According to DFT-PBE, ZrNbN2 (P-6m2) (+3% biaxial strain in the (0001) plane) has a volume per atom of 11.9 Å³ per atom. According to DFT-PBE, HfWO₅ (Pm, No. 6) has a volume per atom of 14.0 Å³ per atom. At the DFT-PBEsol level, BaSr₂Ti₃O₉ (P3̄m1, No. 164) (biaxially strained by +1.5% in the (0001) plane) shows a volume per atom of 12.3 Å³ per atom. According to DFT-PBEsol, Mg₄HfSnO₈ (C2/m, No. 12) has a volume per atom of 11.6 Å³ per atom. At the PET-OMAD-S (machine-learned potential) level, RbLiTa₂O₆ (Pmm2, No. 25) (+1% uniaxial strain parallel to [100]) shows a volume per atom of 12.8 Å³ per atom. At the PET-OMat-S (machine-learned potential) level, SnGeO₄ (P2₁/c, No. 14) (biaxially strained by -1.5% in the (100) plane) shows a volume per atom of 10.9 Å³ per atom. At the PBE+D3 level, BaIn₂ (P4/nmm, No. 129) (-4.5% uniaxial strain parallel to [110]) shows a volume per atom of 33.2 Å³ per atom. According to DFT-PBE, Ca10As5ClBr4 (R-3m) has a volume per atom of 28.9 Å³ per atom. At the SevenNet-0 (machine-learned potential) level, HfTiO₄ (hafnium titanate) (P2₁/c, No. 14) shows a volume per atom of 11.7 Å³ per atom. According to MACE-MPA-0 (machine-learned potential), Sr₂RuNbO₆ (P4/mmm, No. 123) (-1% uniaxial strain parallel to [110]) has a volume per atom of 13.3 Å³ per atom. At the PBEsol+D3(BJ) level, GaBP₂ (P4̄m2, No. 115) (P = 10 GPa) shows a volume per atom of 14.3 Å³ per atom. Measurements on S (Fddd) find a volume of 25.76 Å³/atom (298 K, diffraction). According to DFT-r2SCAN, S (elemental sulfur) (P3₁21, No. 152) (remark: doubtful: it relaxed to a cell whose proportions differ from the given one's by over 8%) has a volume per atom of 26.9 Å³ per atom. Experiment gives unstrained ZnSiO3 (C2/c) a volume of 11.05 Å³/atom (diffraction). According to rigid-ion Morse (force field), ilmenite-type zinc metasilicate (R3̄, No. 148) (+1.5% uniaxial strain parallel to [11̄00]) has a volume per atom of 9.1 Å³ per atom. At the DFT-PBE level, In₂PdSn (P3m1, No. 156) shows a volume per atom of 23.9 Å³ per atom. According to SevenNet-0 (machine-learned potential), Cs2Ga2SO3 (R-3m) has a volume per atom of 22.6 Å³ per atom. At the DFT-PBE level, K2ClBr (P4mm) shows a volume per atom of 30.3 Å³ per atom. At the DFT-PBE level, Ga₅P₂As₃ (I4̄m2, No. 119) shows a volume per atom of 22.7 Å³ per atom. According to DFT-PBEsol, hexagonal zirconium ruthenium phosphide has a volume per atom of 14.9 Å³ per atom. Experiment gives unstrained SrO (Fm-3m) a volume of 17.01 Å³/atom (diffraction). At the DFT-PBEsol level, rock salt strontium monoxide (-2% uniaxial strain parallel to [001]) shows a volume per atom of 16.7 Å³ per atom. At the PET-OMat-S (machine-learned potential) level, FeCo2Si6 (P-3m1) (+1% uniaxial strain along [0001]) shows a volume per atom of 13.0 Å³ per atom. At the DFT-PBE level, RhAuPb₄ (I422, No. 97) (+0.8% uniaxial strain parallel to [110]) shows a volume per atom of 25.1 Å³ per atom. At the DFT-PBE level, Na₄LiF₅ (I4/mmm, No. 139) (biaxially strained by +2% in the (001) plane) shows a volume per atom of 12.6 Å³ per atom. According to DFT-PBEsol, In₂TeS (Ima2, No. 46) has a volume per atom of 27.7 Å³ per atom. At the PET-MAD-S 1.6 (machine-learned potential) level, Co₂PdNiGe₄ (Pm, No. 6) (biaxially strained by -0.75% in the (001) plane) shows a volume per atom of 13.7 Å³ per atom. According to DFT (LDA), Al6Se7 (P21/m) has a volume per atom of 20.3 Å³ per atom. According to Stillinger-Weber (force field), Cd2Zn2SeSTe2 (P3m1) has a volume per atom of 27.3 Å³ per atom. According to DFT-PBE, Cd₃Ta (I4/mmm, No. 139) (P = 8 GPa) has a volume per atom of 18.8 Å³ per atom. According to PET-OMAD-S (machine-learned potential), Sc₃InGa₂N₆ (P3m1, No. 156) has a volume per atom of 13.4 Å³ per atom. At the rigid-ion Morse (force field) level, Zn₄GeSiO₈ (P3m1, No. 156) shows a volume per atom of 10.7 Å³ per atom. When CuSn (P63/mmc) is measured, the volume is 19.33 Å³/atom (diffraction). According to DFT-PBEsol, CuSn (R-3m) has a volume per atom of 18.2 Å³ per atom. At the GFN1-xTB (tight binding) level, InB₃N₂As₂ (R3m, No. 160) (P = 4 GPa) shows a volume per atom of 11.8 Å³ per atom. According to PET-OMat-S (machine-learned potential), NiCuIn₃ (P3m1, No. 156) (-1% uniaxial strain parallel to [11̄00]) has a volume per atom of 18.9 Å³ per atom.